Simulation summary

PBEsol run on tetragonal AlBN2 (P-4m2, No. 115), -1% biaxial strain in the (110) plane finished: static ε_r = 10
PBE+D3(BJ) run on trigonal SnHfS4 (P-3m1, No. 164), +1.2% biaxial strain in the (0001) plane finished: static ε_r = 23
PBEsol run on spinel lithium molybdate finished: static ε_r = 11 [lab value: Li2MoO4 (R-3): static permittivity 5.5 (ceramic, at microwave frequency)]
PBEsol run on TiSi2O6 (C2), +2% biaxial strain in the (100) plane finished: static ε_r = 5
PBEsol run on tetragonal AlGaCdSe4 (I-4, No. 82), on the lattice of ZnGaAlSe4 finished: static ε_r = 10
PBE run on Sr2AlSbO6 (Fm-3m) finished: static ε_r = 21
PBE run on zincblende cadmium sulfide (remark: doubtful) finished: static ε_r = 10 [lab value: CdS (P63mc): static permittivity 9.02 (single crystal, 300 K, component for shear acoustic mode)]
PBEsol run on B4 magnesium oxide finished: static ε_r = 6 [lab value: MgO (Fm-3m): static permittivity 9.8 (bulk)]
PBE run on trigonal titanium dioxide (P3221, No. 154) finished: static ε_r = 9 [lab value: TiO2 (rutile, P42/mnm): static permittivity 100 (298 K)]
PBE+D3(BJ) run on rhombohedral WSTe (R3m, No. 160) finished: static ε_r = 16
r2SCAN run on tetragonal Al3As2Sb (I-4m2, No. 119), -1% biaxial strain in the (001) plane finished: static ε_r = 11
LDA run on beta-Zr2N2S, +3% uniaxial strain along [1-100], other dimensions held finished: static ε_r = 23
PBE run on cubic calcium fluoride (Fm-3m, No. 225), -1% biaxial strain in the (001) plane finished: static ε_r = 8 [lab value: unstrained CaF2 (fluorite, Fm-3m): static permittivity 6.8]
PBEsol run on cubic OsMg2H6 (Fm-3m, No. 225) finished: static ε_r = 16
PBEsol run on monoclinic ordered Hf0.5Zr0.5O2 (Pc, No. 7), +0.5% biaxial strain in the (010) plane finished: static ε_r = 20 [lab value: Hf0.5Zr0.5O2 (orthorhombic Pca2_1 (ferroelectric), Pca21): static permittivity 32 (film, 10 nm, 300 K, capacitance-electric field measurement)]
r2SCAN run on Cs2SiF6 (Fm-3m) finished: static ε_r = 5
PBEsol run on wurtz-stannite SnCdLi2S4, +3.6% biaxial strain in the (001) plane, other dimensions held finished: static ε_r = 9
PBE+D3(BJ) run on WMoS2Se2 (Pm), +3% uniaxial strain along [100] finished: static ε_r = 14
PBE run on tetragonal potassium bifluoride, +1.5% uniaxial strain along [100] finished: static ε_r = 7
PBE run on wurtzite aluminum antimonide, -2.4% biaxial strain in the (11-20) plane (remark: doubtful) finished: static ε_r = 13 [lab value: unstrained AlSb (F-43m): static permittivity 12.04]
PBEsol run on rhombohedral PbCaF4 (R-3m, No. 166), -1% biaxial strain in the (0001) plane finished: static ε_r = 15
PBEsol run on zincblende zinc sulfide, -0.75% biaxial strain in the (110) plane finished: static ε_r = 9 [lab value: unstrained ZnS (F-43m): static permittivity 8.32 (experimental value quoted from earlier work)]
r2SCAN run on rhombohedral ZrSiC2 (R3m, No. 160), +1.5% uniaxial strain along [0001] finished: static ε_r = 19
PBEsol run on orthorhombic thallium chloride (Cmcm, No. 63) finished: static ε_r = 23 [lab value: TlCl (phase not stated): static permittivity 31.9 (at 1 MHz)]
PBE+D3 run on rock-salt NaCl (Fm-3m), +3% uniaxial strain along [111] finished: static ε_r = 7 [lab value: unstrained NaCl (Fm-3m): static permittivity 6.1]
PBE run on orthorhombic-II hafnium oxide, +1% biaxial strain in the (010) plane finished: static ε_r = 31 [lab value: unstrained HfO2 (phase not stated): static permittivity 25 (bulk value)]
PBEsol run on trigonal ordered Ga0.5Al0.5N (P3m1, No. 156), +2% uniaxial strain along [11-20] finished: static ε_r = 10
PBEsol run on trigonal Zn2CaP2 (P-3m1, No. 164), -3% uniaxial strain along [0001], other dimensions held (remark: doubtful) finished: static ε_r = 18
PBEsol run on rhombohedral ordered Sc0.5In0.25Al0.25N (R-3m, No. 166) finished: static ε_r = 37
PBEsol run on monoclinic Ti2ZrO6 (C2, No. 5) finished: static ε_r = 7
PBE run on trigonal ordered Sc0.5In0.5N (P-3m1, No. 164), +1.2% uniaxial strain along [0001] (remark: doubtful) finished: static ε_r = 50
PBE run on tetragonal PbTiO3 (P4mm), -1.6% uniaxial strain along [001] finished: static ε_r = 35 [lab value: unstrained PbTiO3 (P4mm): static permittivity 200 (ceramic, approximate)]